Simulation summary

orthorhombic SrCa$_{2}$SSe$_{2}$ [Immm] / vdW-DF3-opt1 / V/N: 25.8 Å³ per atom
tetragonal TiWCu [I4mm] / optB88-vdW / V/N: 14.8 Å³ per atom
rhombohedral CaIn$_{2}$TiO$_{6}$ [R3] / DFT (PBEsol) / C33: 209.1 GPa / C44: 56.30 GPa / ν (Hill average): 0.332 / longitudinal sound velocity v$_{l}$ (polycrystalline): 6.517 km/s / transverse acoustic velocity v$_{T}$ in polycrystalline form: 3.270 km/s / θ$_{D}$ from elastic constants: 472.0 K
monoclinic TaWSe$_{3}$S [Pm], (001)-plane biaxial strain: -0.75% / LDA (VWN) / electronic DOS in a window of about ±0.2 eV centered on the Fermi energy: 0.526 states/eV per atom
hexagonal Zr$_{3}$MoC$_{2}$N$_{2}$ [P$\bar{6}$m2] / r2SCAN+D3(BJ)-ATM / electronic DOS in a window of about ±0.2 eV centered on the Fermi energy: 0.218 states/eV per atom
tetragonal Pd$_{2}$PtAl$_{3}$ [P4/mmm] / DFT (PBEsol) / electronic DOS in a window of about ±0.2 eV centered on the Fermi energy: 0.322 states/eV per atom / G$_{VRH}$: 53.05 GPa / Young's modulus (Voigt–Reuss–Hill average): 144.9 GPa / C11: 209.3 GPa / C12: 169.6 GPa / C13: 161.6 GPa
cubic MgIrCuGa [F$\bar{4}$3m] / DFT (PBEsol) / electronic DOS in a window of about ±0.2 eV centered on the Fermi energy: 0.372 states/eV per atom / ⟨v$_{F}$⟩: 7.861 10⁵ m/s / G$_{VRH}$: 31.38 GPa / Young's modulus (Voigt–Reuss–Hill average): 88.06 GPa / C11: 156.8 GPa / C12: 148.7 GPa
Zr3SeTe5 [P3m1], -0.8% biaxial strain in the (0001) plane / r2SCAN+D3(BJ) (remark: without LO-TO splitting) / highest phonon wavenumber at q = 0 (without LO–TO splitting): 238 1/cm
LiTlHfF6 [P312] / DFT (PBEsol) / θ$_{D}$ from elastic constants: 182.9 K
trigonal Cu$_{2}$Al$_{3}$ [P$\bar{3}$m1], [11$\bar{2}$0]–[0001] shear strain: +1.2% / EAM (force field) / strain energy per atom: 0.645 meV atom⁻¹ / shear stress σ$_{s}$: 1.256 GPa
layered lithium niobite, uniaxial strain ∥ [11$\bar{2}$0]: -1% / r2SCAN+D3(BJ)-ATM / total (electronic + ionic) dielectric constant: 14.2
cubic TiMo$_{2}$Ir [F$\bar{4}$3m] / MACE-MPA-0 (machine-learned potential) / longitudinal sound velocity v$_{l}$ (polycrystalline): 5.509 km/s / transverse acoustic velocity v$_{T}$ in polycrystalline form: 2.522 km/s / θ$_{D}$ from elastic constants: 340.7 K
tetragonal LiAgAl$_{2}$S$_{4}$ [I$\bar{4}$2m] / vdW-DF2 / formation enthalpy: -1.28 eV atom⁻¹
orthorhombic CrRh [Pmma] / HSE06 hybrid DFT (remark: without LO-TO splitting) / highest phonon wavenumber at q = 0 (without LO–TO splitting): 269 1/cm
monoclinic CsBeBrCl$_{2}$ [Cc], uniaxial strain ∥ [100]: +1.2% / r2SCAN meta-GGA / lowest q = 0 optical phonon frequency ν$_{opt}$ (minus sign if imaginary): 33.92 1/cm / mean electronic dielectric constant ε$_{∞}$: 2.539 / long-wavelength refractive index n$_{∞}$ averaged over polarisation directions: 1.593
orthorhombic Sr$_{2}$IrRhN$_{2}$ [Pmmm] / DFT (PBEsol) / bulk modulus K: 114 GPa
AlB [R-3m] / HSE06 hybrid DFT / electronic DOS in a window of about ±0.2 eV centered on the Fermi energy: 0.173 states/eV per atom / ⟨v$_{F}$⟩: 14.48 10⁵ m/s
monoclinic Se (elemental selenium) [C2/m] / vdW-DF2 / V/N: 33.3 Å³ per atom; vs experiment: Se (P21/c): volume = 29.81 Å³/atom (299 K, diffraction)
HfNb2C [Cmmm] / LAK / calculated electronic band gap: 0.00 eV
tetragonal Mg$_{6}$SnAl [P4/mmm] / DFT (PBEsol) (remark: without LO-TO splitting) / highest phonon wavenumber at q = 0 (without LO–TO splitting): 257 1/cm
Li2O [Fm-3m], +4.5% uniaxial strain along [111] / rigid-ion Morse (force field) / strain energy per atom: 8.575 meV atom⁻¹ / stress along the uniaxial loading direction (positive for tension): 7.340 GPa
tetragonal Ga$_{2}$Te$_{3}$ (gallium sesquitelluride) [I4$_{1}$md], (001)-plane biaxial strain: +1.5% / HISS / calculated electronic band gap: 1.98 eV; vs experiment: unstrained Ga2Te3 (defect zincblende, F-43m): band gap = 1.35 eV
rhombohedral PbB$_{2}$ZrO$_{6}$ [R$\bar{3}$] / HSE06+BSE / E$_{B}$ of the lowest-lying direct exciton: 0.825 eV / spectral position of the lowest-energy bright exciton: 4.799 eV / refractive index at λ = 589 nm from the Bethe–Salpeter equation: 2.088
In2Ga2AlP5 [I-4m2], on the lattice of In2Ga2AlAs5 / DFT (PBEsol) / calculated electronic band gap: 0.63 eV
monoclinic Ba$_{8}$PdPtP$_{2}$ [C2/m] / r2SCAN meta-GGA / D$_{calc}$: 4.124 g cm⁻³ / average nearest-neighbor distance: 3.143 angstrom / unit cell dimension a: 15.80 angstrom / unit cell dimension b: 9.261 angstrom / c lattice constant: 11.25 angstrom / lattice angle β of the conventional cell: 134.3 degrees
tetragonal TiMo$_{2}$Ru$_{3}$ [P4/mmm], using the TiTa$_{2}$Ru$_{3}$ cell parameters / DFT (PBEsol) (remark: without LO-TO splitting) / highest phonon wavenumber at q = 0 (without LO–TO splitting): 267 1/cm
orthorhombic SrTiSi$_{2}$O$_{7}$ [Cmcm], uniaxial strain ∥ [001]: +1.5% / GW (G₀W₀@HSE06) / calculated min. direct gap: 7.431 eV
ScNi4Cu [F-43m], at 2 GPa / r2SCAN meta-GGA / unit cell dimension a: 6.620 angstrom / D$_{calc}$: 7.859 g cm⁻³ / average nearest-neighbor distance: 2.466 angstrom / minimum first-shell distance around Ni: 2.327 angstrom / longest center-to-vertex distance in the Ni coordination polyhedron: 2.355 angstrom / (V − V$_{0}$)/V$_{0}$: -1.112 %
cubic ZrRuS [F$\bar{4}$3m] / AM05 / V/N: 17.0 Å³ per atom
monoclinic Sn$_{3}$Zn$_{3}$Te$_{5}$Se [Cm] / DFT-LDA (remark: doubtful: it includes the strain energy of another functional's geometry) / formation enthalpy: -0.22 eV atom⁻¹
monoclinic La$_{6}$As$_{3}$PSe$_{2}$ [C2] / HSEsol+SOC / V/N: 28.0 Å³ per atom
cubic ScRhCuAl [F$\bar{4}$3m] / LDA (VWN) / electronic DOS in a window of about ±0.2 eV centered on the Fermi energy: 0.563 states/eV per atom / ⟨v$_{F}$⟩: 5.244 10⁵ m/s